According to PET-OMat-S+D3(BJ) (machine-learned potential), C3H6N8O [P21/c, No. 14] (at 2 GPa) has a volume of 8.8 Å³/atom. As measured, C3H6N8O (P21/c) at ambient pressure has a volume of 9.62 Å³/atom (116 K, diffraction).

According to MEAM (force field), NiPt [P2/m, No. 10] (+1% [001] uniaxial strain) has a volume of 13.1 Å³/atom.